r²SCAN run on ordered LiZr0.5Ti0.5PtGa [R3m] finished: bulk elastic modulus = 144 GPa
r2SCAN+U run on Lu3BiMo2O12 [C2] finished: E_f = -2.78 eV/atom
AMSET without the carriers' screening of phonons (r2SCAN's bands fitted to HSE06's, with spin-orbit coupling) run on In5As3Se3 [Pmm2] finished: fraction of hole scattering due to polar phonons in the pure crystal at 600 K = 92 %, thermoelectric power factor (PF) anisotropy ratio, best/worst axis, with hole doping optimized for the best axis (AMSET, T = 600 K) = 12.6, doping-optimised p-type AMSET power factor along the most favourable axis at 600 K = 17.6 μW/(cm K²), σ (p = 10¹⁹ cm⁻³, 600 K, AMSET) = 10 S/cm, hole mobility at p = 10¹⁹ cm⁻³ and 600 K (AMSET) = 6 cm2/V·s
r2SCAN's bands fitted to HSE06's (with spin-orbit coupling) run on Tl4PbTe3 [I4/mcm], temperature: 600, bands: hse06, doping: 21 finished: HSE06+SOC band gap of the bands used (negative for band overlap) = 0.10 eV
r²SCAN run on CaLaInO2 [I4mm] finished: bulk elastic modulus = 36 GPa
r²SCAN run on BaB3C12N3H [P-6] finished: magnetization M = 0.00 μB/atom
r2SCAN+rVV10 run on SrSb2Te4 [R-3m] finished: calculated bandgap = 0.57 eV
r²SCAN run on TiRu2O6 [P42/mnm] finished: largest local moment = 0.97 μB, magnetic polarization J = 0.00 T, energy advantage of parallel spin alignment over the best alternative arrangement = -161 meV per magnetic atom
r²SCAN run on Zn4Ga3B3O13 [P-43n], (210) surface finished: surface energy γ = 1.29 J/m^2
r²SCAN run on ordered Na0.5Li1.5CuSn [P3m1] finished: E_f = -0.19 eV/atom
r2SCAN, harmonic run on Sc2O3 [P-3m1] finished: lowest Γ-point optical phonon frequency (r2SCAN, negative if imaginary) = 189 cm-1, highest q = 0 phonon frequency from the analytic part of the r2SCAN dynamical matrix = 561 cm-1, r2SCAN frequency of the softest cell-doubling mode (imaginary shown as negative) = 66 cm-1, most negative vibrational frequency with the r2SCAN meta-GGA (0 if all frequencies are real) = 0 cm-1, highest lattice vibrational frequency from the r2SCAN meta-GGA = 755 cm-1, average phonon frequency (r2SCAN) = 363 cm-1; vs observed: Sc2O3 (Ia-3): highest zone-centre phonon = 669 cm⁻¹ (powder, Raman)
r²SCAN run on YGeAsO6 [P312] finished: modulus of rigidity (G) = 92 GPa, modulus of elasticity in tension = 236 GPa